Computed values

HLE16 gives orthorhombic AlAsO4 in C222_1 (-2% isotropic strain within the (001) plane) a mean electron effective mass of 0.88 m_e.
When CH4N2O (P-421m) at ambient pressure is measured, the volume is 9.11 Å³/atom (293 K, diffraction). MACE-MPA-0+D3(BJ) (machine-learned potential) predicts that urea (CH4N2O) in P-421m (at 2 GPa) has a volume of 8.7 Å³/atom.
SOGGA gives cubic Hf3Pd in Pm-3n a density of states within about 0.2 eV of the Fermi level of 1.143 states/eV per atom.
PBEsol predicts that tetragonal Ta3Mo5 in P4/mmm has a density of states within about 0.2 eV of the Fermi level of 0.486 states/eV per atom.
HSE06+D3(BJ) predicts that monoclinic C4H6 in C2/m (ε_biax = -2.25% in the (001) plane, all other strains zero) has a mean electron effective mass of 0.64 m_e.
r2SCAN predicts that orthorhombic Sr2CaNAs in Imma has a mean electron effective mass of 0.21 m_e.
As measured, NbF4 (I4/mmm) has a = 4.081, c = 8.162 Å (powder X-ray diffraction). r2SCAN+rVV10 predicts that tetragonal NbF4 in I4/mmm (remark: doubtful: two programs disagree under rVV10) has a lattice constant c of 7.796 Å.
LDA gives tetragonal Sc3Ni2Hg in P4/mmm a calculated band gap of 0.00 eV.